DFT results

formula & space group & case & functional & remark & result & experiment \\
\hline
In$_2$Al$_2$P$_3$Sb & Cm, #8 & - & r2SCAN+D3(BJ)-ATM & - & formation energy -0.42 eV atom⁻¹ & - \\
Cu$_2$HgSiS$_4$ & I-42m, #121 & - & GAM & - & theoretical electronic band gap 0.56 eV & - \\
MgSc$_3$Ru$_2$ & P4/mmm, #123 & - & PET-MAD-S 1.6 (machine-learned potential) & - & mean atomic volume 18.9 Å³ per atom & - \\
NbAs & I41md & +2% biaxial strain in the (110) plane, other dimensions held & DFT (PBEsol) & without LO-TO splitting & top zone-centre optical mode 263 cm-1 & unstrained NbAs (body-centred tetragonal, non-centrosymmetric (C4v), I41md): highest zone-centre phonon = 275 cm⁻¹ (single crystal, 300 K, Raman spectroscopy) \\
SO$_3$ (sulfur(VI) oxide) & P2$_1$/c, #14 & +3% biaxial (010) strain at constant perpendicular cell length & evGW@r2SCAN & - & theoretical lowest direct band-gap energy E$_{dir}$ 10.51 eV & - \\
TiNiCoAl & F-43m, #216 & P = 8 GPa & SCAN & - & D(E) averaged from about 0.2 eV below to about 0.2 eV above E$_F$ 0.820 states/eV per atom; average Fermi velocity 2.937 10⁵ m/s & - \\
Sr$_2$SiF$_8$ & C2/m, #12 & uniaxially strained by +2% along [001] & TM & - & mean atomic volume 14.2 Å³ per atom & - \\
TaAl$_3$ (tantalum trialuminide) & Pm-3m, #221 & - & r2SCAN+SOC & - & mean atomic volume 15.6 Å³ per atom & TaAl3 (I4/mmm): volume = 15.75 Å³/atom (293 K, diffraction) \\
Mg2Cd2Se3S & P1 & - & RS-DDH & - & theoretical electronic band gap 2.46 eV & - \\
CoPd$_5$ & P-62m, #189 & (10-10) biaxial strain, ε = +0.75% & HSE06 hybrid DFT & doubtful: the cells may be in different spin or electronic states, so their differences needn't come from the stated change & D(E) averaged from about 0.2 eV below to about 0.2 eV above E$_F$ 0.566 states/eV per atom; near-E$_F$ spin polarization -61.95 %; maximum spin magnetic moment on a single atom 2.675 Bohr magnetons; strain energy -62.98 meV per atom; ⟨σ$_∥$⟩ (tension positive) 1.549 GPa & - \\
Sc$_2$FeRu & P4/mmm, #123 & - & MS0 & - & mean atomic volume 16.3 Å³ per atom & - \\
Sn$_3$GeSe$_4$ & Pm, #6 & uniaxially strained by -2.25% along [010] & r2SCAN+rVV10 & - & min. optical phonon freq. at Γ (imag. as negative) 33.69 cm-1 & - \\
Ba$_2$Sr$_2$AsBiO & Imm2, #44 & - & HSE06 hybrid DFT & - & formation energy -1.64 eV atom⁻¹ & - \\
TlCdRhI$_6$ & P312, #149 & - & r2SCAN meta-GGA & - & mean atomic volume 39.6 Å³ per atom & - \\
Ti$_2$RhAl$_5$ & Cmmm, #65 & - & optB88-vdW & - & formation energy -0.58 eV atom⁻¹ & - \\
CaMgSi$_2$Al & I-4m2, #119 & using the CaMgGa$_2$Al cell parameters & r2SCAN meta-GGA & - & D(E) averaged from about 0.2 eV below to about 0.2 eV above E$_F$ 0.348 states/eV per atom; Drude ħω_p (rms average over x, y and z) 4.841 eV; intraband plasma frequency ω$_p$ (E ∥ ab) 3.650 eV; free-carrier plasma energy in the c direction 6.607 eV; ρ$_{0λ}$ averaged over transport directions 15.67 10⁻¹⁶ Ω m²; resistivity–mean free path product in the basal plane 25.37 10⁻¹⁶ Ω m² & - \\
Zr$_2$TiCu$_2$In$_3$ & Amm2, #38 & - & HSE06 hybrid DFT & - & D(E) averaged from about 0.2 eV below to about 0.2 eV above E$_F$ 0.320 states/eV per atom; near-E$_F$ spin polarization -21.12 %; maximum spin magnetic moment on a single atom 0.866 Bohr magnetons & - \\
TiV$_2$S$_4$Se$_2$ & P-3m1, #164 & - & vdW-DF & - & D(E) averaged from about 0.2 eV below to about 0.2 eV above E$_F$ 0.430 states/eV per atom; near-E$_F$ spin polarization 71.89 %; maximum spin magnetic moment on a single atom 1.282 Bohr magnetons & - \\
K$_2$MgH$_3$F & Immm, #71 & - & HSE06+BSE & - & E$_b$^exc of the direct-exciton ground state 0.850 eV; optical gap (lowest bright exciton) 4.167 eV; real part of the complex refractive index at 589 nm with excitonic effects 1.889 & - \\
SrZrGe$_2$O$_7$ & C2, #5 & - & HSE06 hybrid DFT & - & theoretical lowest direct band-gap energy E$_{dir}$ 5.811 eV & - \\
Ca$_2$Au & Cmce, #64 & - & HSE06 hybrid DFT & without LO-TO splitting & top zone-centre optical mode 174 cm-1 & - \\
LaPd$_2$Sn$_2$ & C2/m, #12 & - & AM05 & - & D(E) averaged from about 0.2 eV below to about 0.2 eV above E$_F$ 0.548 states/eV per atom & - \\
HfV$_3$Ga$_2$C$_2$ & P3m1, #156 & - & PET-OMat-S (machine-learned potential) & - & formation energy -0.55 eV atom⁻¹ & - \\
SnGe$_2$STe$_2$ & P3m1, #156 & P = 1 GPa & r2SCAN meta-GGA & without LO-TO splitting & top zone-centre optical mode 220 cm-1 & - \\
Cu$_2$Ga$_2$SeTe$_3$ & C2, #5 & (001) biaxial strain, ε = -1.2% & DD-r2SCANH & - & theoretical lowest direct band-gap energy E$_{dir}$ 1.226 eV & - \\
ZrPtNiZn & I-4m2, #119 & - & PBEsol+DMFT & - & maximum PM-phase persistent d-shell moment 0.128 Bohr magnetons; largest instantaneous d-electron local moment 1.002 Bohr magnetons; mass enhancement m*/m 1.206 & - \\
In$_3$AlP$_4$ & I-42m, #121 & - & PET-OMat-S (machine-learned potential) & - & min. optical phonon freq. at Γ (imag. as negative) 72.77 cm-1; average κ$_L$ at room temperature 33.99 W/(m K); in-plane (⊥ c) lattice thermal conductivity at room temperature 35.60 W/(m K); c-axis lattice thermal conductivity at room temperature 30.78 W/(m K); lattice thermal conductivity (κ$_{xx}$ + κ$_{yy}$ + κ$_{zz}$)/3 at room temperature with one isotope per element 34.16 W/(m K) & - \\
Ba$_2$ErPO$_6$ & Fm-3m, #225 & - & MACE-MPA-0 (machine-learned potential) & - & longitudinal sound velocity v$_l$ (polycrystalline) 5.804 km/s; aggregate shear-wave velocity V$_S$ 3.408 km/s; θ$_D$ from the mean sound velocity 478.4 K & - \\
AgAlSnS4 & I-4 & - & DFT-LDA & - & stiffness matrix element C13 36.09 GPa; stiffness matrix element C33 60.67 GPa; stiffness matrix element C44 30.32 GPa; ν$_{VRH}$ 0.286; longitudinal sound velocity v$_l$ (polycrystalline) 4.056 km/s; aggregate shear-wave velocity V$_S$ 2.219 km/s & - \\
Al$_2$B$_6$N$_5$P$_3$ & P3m1, #156 & (0001) biaxial strain, ε = -3% & DFT (PBEsol) & - & min. optical phonon freq. at Γ (imag. as negative) 69.33 cm-1 & - \\
Cr3MnGa2 & P4mm & - & HSE06 hybrid DFT & - & stiffness matrix element C33 300.3 GPa; stiffness matrix element C44 133.7 GPa; ν$_{VRH}$ 0.251; longitudinal sound velocity v$_l$ (polycrystalline) 6.918 km/s; aggregate shear-wave velocity V$_S$ 3.989 km/s; θ$_D$ from the mean sound velocity 576.8 K & - \\
VNbMoP$_3$ & R3, #146 & (0001) biaxial strain, ε = -0.8% & r2SCAN meta-GGA & - & unit cell dimension a 5.573 angstrom; unit-cell parameter c 9.681 angstrom; mass density 6.364 g/cm^3; average nearest-neighbor distance ⟨d$_{NN}$⟩ 2.441 angstrom; minimum first-shell distance around Nb 2.467 angstrom; distance from Nb to its farthest first-shell neighbor 2.488 angstrom & - \\